Calculated properties

Formula & Symmetry & experimental value & Method & Remark & Calculated band gap [eV] \\
\hline
AgMg2InTe4 & I-42m & - & DD-RSH-CAM with spin-orbit coupling & - & 2.3 \\
BaZnOS & Cmcm & band gap 3.9 eV (powder, diffuse reflectance) & DD-RSH-CAM with spin-orbit coupling & - & 4.2 \\
ZnAl2Te4 & I-4 & - & G0W0 with spin-orbit coupling & - & 2.7 \\
CaCdO2 & P4/mmm & Cd0.5Ca0.5O (alloy, Fm-3m): optical gap 2.83 eV & r²SCANh & - & 1.8 \\
As2SeS2 & P21/c & As2SeS2 (amorphous): optical gap 1.79 eV (298 K, glass; edge at 15% transmission, 0.178 cm thick (absorption about 8 cm-1), optical transmission) & DD-r²SCANH with spin-orbit coupling & - & 1.9 \\
GaAs & - & band gap 1.4 eV (zincblende) & r²SCANh & - & 1.5 \\
LiGe3SbTe5 & R3m & - & hybrid DFT (HSE06) & - & 1.1 \\
Ga2Se5 & C2/m & - & hybrid DFT (HSE06) & - & 1.9 \\
Mg4TeSe2S & P-4m2 & - & DD-r²SCANH with spin-orbit coupling & - & 3.7 \\
Ga2AlN3 & Cmc2_1 & Ga2AlN3 (alloy, P63mc): band gap 4.09 eV (film, photoluminescence peak) & hybrid DFT (HSE06) & - & 4.0 \\
DyTaO4 & P2/c & - & hybrid DFT (HSE06) & 4f levels left out & 5.7 \\
zincblende ZnS & F-43m & band gap 3.54 eV (sphalerite, 298 K) & hybrid DFT (HSE06) & - & 3.4 \\
Ti2Ag & I4/mmm & - & DFT (r2SCAN) & - & 0.0 \\
CuGa3P2Se2 & P-4m2 & - & hybrid DFT (HSE06) & - & 1.6 \\
Ag2ZnGeS4 & I-42m & band gap 2.5 eV (tetragonal) & hybrid DFT (HSE06) & - & 1.8 \\
Hf2ON2 & P1 & - & hybrid DFT (HSE06) & - & 3.1 \\
Sc5Mo2 & I4/mmm & - & DFT (r2SCAN) & - & 0.0 \\
palmierite-type Ba3Nb2O8 & R-3m & - & r²SCAN0 & - & 7.3 \\
Li4Sr2MgGe2N6 & C2/m & - & hybrid DFT (HSE06) & - & 3.7 \\
ThPdAl3 & I4mm & - & DFT (r2SCAN) & - & 0.0 \\
perovskite CaZrS3 & - & - & hybrid DFT (HSE06) & - & 2.0 \\
BiRuO5 & P1 & - & hybrid DFT (HSE06) & - & 1.1 \\
Ti3Mn & Immm & - & r²SCAN+rVV10 & - & 0.0 \\
Li2CdTiO4 & P2/c & - & r²SCANh & - & 4.2 \\
BeB2C2 & Pmmn & - & hybrid DFT (HSE06) & - & 1.1 \\
Dy3SnSe2 & Immm & - & r²SCAN+rVV10 & 4f levels left out & 0.0 \\
LiScS2 & R-3m & - & hybrid DFT (HSE06) & - & 2.5 \\
PtTe5 & P2/m & - & r²SCAN+rVV10 & - & 0.0 \\
ordered GeSe0.5S0.5 & P2_1/m & GeSe0.5S0.5 (alloy, Pnma): band gap 1.38 eV (polarised absorption and photoreflectance) & HSE06 with spin-orbit coupling & - & 1.5 \\
Mg2ZrO4 & P4122 & - & hybrid DFT (HSE06) & - & 6.3 \\
Lu3ZrO & Pm-3m & - & r²SCAN+rVV10 & - & 0.0 \\
RbTiTaO5 & Pnma & - & G0W0 with spin-orbit coupling & - & 5.4 \\